DFT results

According to PBEsol, Al3P2Sb in Imm2 (remark: without LO-TO splitting) has an ω_max(Γ) of 430 cm^-1.
At the PBEsol level, Mg2Ge2AsP3 in C2 shows a formation energy per atom of -0.28 eV per atom.
At the HSE06 level, HgZn3Se2Te2 in Cm (remark: without LO-TO splitting) shows an ω_max(Γ) of 207 cm^-1.
At the GFN1-xTB (tight binding) level, Al4As3Sb in R3m (remark: without LO-TO splitting) shows an ω_max(Γ) of 404 cm^-1.
According to PET-MAD-S 1.6 (machine-learned potential), Sn3Ge2CPb2 in R3m (remark: doubtful: the cell and its end members may not have kept one structure) has a mixing enthalpy with respect to R3m Sn3Ge3Pb2 and R3m Sn3C3Pb2 of 140.4 meV atom⁻¹.
At the rSCAN level, MnAl in Pm-3m (-1.6% biaxial strain in the (110) plane) shows an average DOS within approximately ±0.2 eV of the Fermi level of 0.463 states/eV per atom, a mean Fermi velocity ⟨vF⟩ of 5.845 10⁵ m/s, a spin polarization near the Fermi level of -47.61 % and a maximum spin magnetic moment on a single atom of 3.440 μB. As measured, unstrained MnAl (τ, P4/mmm) has an ordered moment of 1.94 μB (for Mn).
At the r2SCAN+D3(BJ) level, W2O3 (tungsten(III) oxide) in P6_3/mmc shows a formation energy per atom of -1.18 eV per atom.
At the r2SCAN level, Ag2ZnTiTe4 in I-4 shows a calculated Eg^dir of 1.129 eV.
At the r2SCAN level, CdIn2GeSbAs3 in Cm shows an atomic volume of 28.4 Å³ per atom.
At the PBEsol level, In7N2P4As in R3m (-0.75% uniaxial deformation along [11-20]) shows an atomic volume of 22.7 Å³ per atom.
At the HSE06 level, CuAlTe2 in P-4m2 shows a calculated Eg^dir of 1.638 eV. When CuAlTe2 (I-42d) is measured, the band gap is 2.06 eV (approximate).
At the HISS level, V5Cu in Cmmm shows an atomic volume of 12.8 Å³ per atom.
According to PET-OMAD-S (machine-learned potential), Zn6SeSTe4 in I222 (remark: without LO-TO splitting) has an ω_max(Γ) of 269 cm^-1.
According to OFR2, NiSn in P63/mmc has an average DOS within approximately ±0.2 eV of the Fermi level of 0.513 states/eV per atom and a mean Fermi velocity ⟨vF⟩ of 7.099 10⁵ m/s.
At the PET-OMat-S (machine-learned potential) level, Y3Sc2InN6 in P3m1 (remark: without LO-TO splitting) shows an ω_max(Γ) of 577 cm^-1.
According to HSE06, MnCoPtNi in Pmmm (+1.5% biaxial strain in the (001) plane) has a lowest zone-center optical phonon frequency (negative if imaginary) of 140.5 cm^-1.
According to AK13, K2AuAs in Cmcm has a calculated Eg^dir of 2.031 eV.
According to HSE06, Pt5NiSi3 in Amm2 has an average DOS within approximately ±0.2 eV of the Fermi level of 0.161 states/eV per atom.
At the LDA level, V6Zn2C in Immm (with the lattice vectors of V6Al2C) shows a calculated band-gap energy of 0.00 eV.
According to r2SCAN, RbKLi2Se2 in P4mm has an atomic volume of 25.6 Å³ per atom.
According to PBEsol+D3(BJ), KAg2PS4 in I-42m has an atomic volume of 20.7 Å³ per atom. When it is measured, the volume is 22.56 Å³/atom (diffraction).
At the PET-OMat-S (machine-learned potential) level, Hf2ScN in P6_3/mmc (with the lattice vectors of Hf2InN) (remark: without LO-TO splitting) shows an ω_max(Γ) of 491 cm^-1.
At the PBEsol+DMFT level, CaIrNiP2 in I-4m2 shows a highest long-lived on-site d-electron moment in the paramagnetic (PM) phase of 0.117 μB, a maximum equal-time d-shell moment of 0.972 μB and a mass enhancement m*/m of 1.154.
At the r2SCAN level, V2Se5 in P21/m (remark: doubtful: it includes the strain energy of another functional's geometry) shows a formation energy per atom of -0.51 eV per atom.